DFT results

DFT (PBEsol) run on ordered TiGe₀.₂₅Si₁.₇₅ (space group C2, No. 5), +2.4% shear strain between [001] and [010] finished: N(E) within ~0.4 eV of EF = 0.365 states/eV per atom
DFT (PBEsol) run on TiNbCl6 (space group Fm-3m), at 2 GPa finished: atomic volume = 26.1 Å^3/atom
MACE-MPA-0 (machine-learned potential) run on δ-NbN, on the lattice of ZrN finished: Hill-averaged shear modulus GH = 41.99 GPa, Young's modulus (Voigt–Reuss–Hill average) = 115.5 GPa, elastic constant C11 = 298.3 GPa, elastic constant C12 = 83.27 GPa, elastic constant C44 = 19.64 GPa, Poisson's ratio νH in the Hill approximation = 0.376; vs observed: unstrained NbN (Fm-3m): shear modulus = 165 GPa (Voigt average of elastic constants measured by neutron scattering), Young's modulus = 400 GPa (sound velocity), C11 = 608 GPa (295 K, neutron scattering), C12 = 134 GPa (295 K, neutron scattering), C44 = 117 GPa (295 K, neutron scattering), Poisson's ratio = 0.26 (sound velocity)
DFT-LDA run on EuAu3 (space group Fm-3m) finished: Fermi velocity averaged over the Fermi surface = 2.732 10⁵ m/s, largest local magnetic moment (spin contribution) = 6.545 μ_B
DFT-LDA run on Pt-Al-Pb compound PtAlPb (space group Imma, No. 74) finished: N(E) within ~0.2 eV of EF = 0.251 states/eV per atom
r2SCAN meta-GGA run on Li₁₄MnFeO₉ (lithium manganese iron oxide) (space group P1, No. 1) finished: largest local magnetic moment (spin contribution) = 4.320 μ_B
DFT-LDA run on VHf2NbO8 (space group Cmm2) finished: N(E) within ~0.4 eV of EF = 0.342 states/eV per atom, near-EF spin polarization = 84.50 %, largest local magnetic moment (spin contribution) = 1.584 μ_B
rev-vdW-DF2 run on L10 AuCu (space group P4/mmm) finished: lowest zone-centre optic mode frequency (negative when imaginary) = 145.3 cm^-1